Computed values

| Crystal | Space group | Functional | Remark | Volume per atom [A^3/atom] | experiment |
|---|---|---|---|---|---|
| TaNb3Ni16Al4 | P-43m | r²SCAN+rVV10 | - | 12.1 | - |
| Ga8AgCu3V2Zr2 | No. 42 | HSE06 | doubtful: the cells may be in different spin or electronic states, so their differences needn't come from the stated change | 15.7 | - |
| ZnBeSiGeAs4 | No. 82 | WC | - | 20.6 | - |
| Cu9NiLi2 | No. 164 | r²SCAN+rVV10 | - | 11.2 | - |
| Bi2In3SbTe9 | Cm | rVV10 | - | 34.0 | - |
| Ca5SrSe6 | No. 189 | PBEsol | - | 26.4 | - |
| 1T-vanadium(IV) selenide | No. 164 | rev-vdW-DF2 | - | 19.7 | - |
| Pb2AuPt5La8 | No. 42 | PET-OMAD-S (machine-learned potential) | - | 26.7 | - |
| Ga5Mn2 | No. 127 | PBEsol | - | 14.3 | volume 15.19 Å³/atom (293 K, diffraction) |
| Sn4Ti6Y | No. 166 | PET-OMat-S (machine-learned potential) | - | 20.0 | - |
| copper germanium telluride | No. 8 | r2SCAN | - | 26.8 | - |
| Hg3SeTe2 | No. 8 | optB88-vdW | - | 34.5 | - |
| TaTiWMo5 | P42/mmc | EAM (force field) | - | 16.1 | - |
| Hf3Ba3AsP5 | No. 8 | HSE06 | - | 24.8 | - |
| PtAu4 | I4/m | EAM (force field) | - | 17.4 | - |
| In2BeSiN4 | No. 121 | PBEsol | - | 11.6 | - |
| V2Co2PtNi3 | I4mm | PBEsol | - | 11.6 | - |
| BaSn2O3 | Cmcm | vdW-DF2 | - | 22.8 | - |
| Ag4Sc4Cd3InAl4 | Immm | PET-MAD-S 1.6 (machine-learned potential) | - | 19.3 | - |
| CuNaK2F6 | No. 225 | LDA+U | not the ground state | 12.8 | - |
| Ag3Cu | P63/mmc | r2SCAN | - | 16.0 | - |
| HgTi | No. 123 | PET-OMat-S (machine-learned potential) | - | 18.9 | volume 18.29 Å³/atom (diffraction) |
| CaTa2Ru3 | P4/mmm | r2SCAN | - | 17.2 | - |
| potassium auride | No. 221 | PBEsol | - | 29.1 | - |
| CaAgCu4 | I-4m2 | HSE06 | - | 15.7 | - |
| Cd2BaLi2Ge2 | No. 166 | r2SCAN | - | 22.8 | - |
| AgZnCdGaTe4 | Pm | LDA+U | - | 29.5 | - |
| NbHfSe3Te | No. 6 | rVV10 | - | 25.4 | - |
| AlMgIr2 | No. 123 | OFR2 | - | 13.8 | - |
| AuLaS2 | No. 51 | PET-MAD-S 1.6 (machine-learned potential) | - | 25.3 | - |
| NiCo2Rh | No. 156 | SevenNet-0 (machine-learned potential) | - | 11.9 | - |
| AuNdSb2 | No. 129 | r2SCAN | - | 25.6 | - |